RbBaAs [P63/mmc] | optPBE-vdW | E_f: -0.85 eV per atom
AgAuPd2Si4Sr2 [C222] | PBEsol | N(E) within ~0.2 eV of E_F: 0.426 states/eV per atom | G_Hill: 48.69 GPa | Hill Young's modulus E_H: 125.8 GPa | isotropic Poisson ratio (VRH): 0.292 | v_L (polycrystal): 4.817 km/s | transverse elastic wave velocity in the polycrystal: 2.610 km/s
CrO2 (chromium(IV) oxide) [Pa-3] | r2SCAN (remark: without LO-TO splitting) | highest-frequency Γ mode without LO–TO splitting: 585 cm-1; vs measured: CrO2 (P42/mnm): highest zone-centre phonon = 682 cm⁻¹ (polarized Raman spectroscopy)
Be2Bi3PSi2 [C2] | rVV10 (remark: doubtful: it includes the strain energy of another functional's geometry) | E_f: 0.21 eV per atom
Br4C2S2 [P2_1/c] | r²SCAN+D3(BJ) | softest optical mode frequency at q = 0 (negative if unstable): 18.37 cm-1 | ε_∞ (isotropic average): 3.650 | directionally averaged long-wavelength refractive index: 1.911
GeSi [R-3m], under biaxial strain of +3% in the (11-20) plane, other dimensions fixed | GFN1-xTB (tight binding) | ΔE vs. the undeformed cell: 21.47 meV per atom | mean biaxial stress (tension positive): 4.527 GPa
Ca2Pt3Sb [R-3m] | PBEsol | theoretical bandgap: 0.00 eV
In2TiF6 [C2/m] | PBEsol (remark: without LO-TO splitting) | highest-frequency Γ mode without LO–TO splitting: 574 cm-1
Nb3Pd [Pm-3n] | LDA | N(E) within ~0.4 eV of E_F: 1.095 states/eV per atom | G_Hill: 79.45 GPa | Hill Young's modulus E_H: 212.3 GPa | c11: 389.0 GPa | c12: 129.2 GPa | c44: 56.52 GPa
B4TiZr [P6/mmm], (1,1) superlattice | r2SCAN | volume: 9.4 Å³ per atom
P2Pd2Ta [P-3m1] | PBEsol | E_f: -0.52 eV per atom
wurtzite carborundum, under +3% shear between [1-100] and [0001] | r2SCAN | softest optical mode frequency at q = 0 (negative if unstable): 271.2 cm-1 | average lattice thermal conductivity at room temperature: 466.0 W m-1 K-1 | in-plane (⊥ c) lattice thermal conductivity at room temperature: 489.4 W m-1 K-1 | lattice thermal conductivity parallel to c (300 K): 419.2 W m-1 K-1 | κ_l,avg (300 K, no isotope scattering): 525.7 W m-1 K-1; vs measured: SiC (6H, P63mc): thermal conductivity = 4.9 W/(cm K) (293 K, doping 1e17 cm-3); unstrained SiC (4H, P63mc): thermal conductivity = 345 W/(m K) (single crystal, along c, 300 K, semi-insulating); unstrained SiC (hexagonal α, P63mc): thermal conductivity = 490 W/(m K) (single crystal, in the basal plane, 298 K)
BaLuO6I [P312], +3% biaxial strain in the (0001) plane | HSE06 | out-of-plane strain ε_⊥ for the (0001) orientation: -2.914 %
Cs4SiGeS6 [Cm] | PBEsol | static ε_r: 8.4
Zr4AlSiN2 [P-6m2] | r²SCAN+rVV10 (remark: doubtful: it includes the strain energy of another functional's geometry) | E_f: -1.29 eV per atom
AlO6RuSr2 [Fm-3m] | HSE12s (remark: not the ground state) | maximum spin magnetic moment on a single atom: 1.864 μ_B
Cd3HgSe3Te3Zn2 [Cm] | PET-OMat-S (machine-learned potential) | G_Hill: 16.59 GPa | Hill Young's modulus E_H: 43.84 GPa | frequency of the highest optical mode at Γ in the computed cell: 192.9 cm-1 | enthalpy of mixing ΔH_mix from the Cm end members Cd3HgZn2Te6 and Cd3HgZn2Se6: 8.589 meV per atom | isotropic Poisson ratio (VRH): 0.322 | v_L (polycrystal): 3.305 km/s
AlB2N3 [Cmc2_1], under biaxial strain of +3% in the (001) plane, other dimensions fixed | HSE06 | theoretical bandgap: 5.58 eV
Pb4SSe2Te [R3m], pressurized to 2 GPa | HSE06 | theoretical bandgap: 0.74 eV
Mg2SeTe [P4/mmm], under +3.38% shear between [100] and [001] | r2SCAN (remark: without LO-TO splitting) | highest-frequency Γ mode without LO–TO splitting: 242 cm-1
Rb3SbSe4 [I-43m] | vdW-DF2 | hole conductivity effective mass (directional harmonic mean): 1.699 m_0
Ga2InSrZn [C2] | HSE06 | volume: 22.7 Å³ per atom
CuLiTi4 [Cmmm] | r2SCAN | E_f: 0.04 eV per atom
Ge9Si7 [P3m1] | TM (remark: doubtful: it includes the strain energy of another functional's geometry) | E_f: 0.03 eV per atom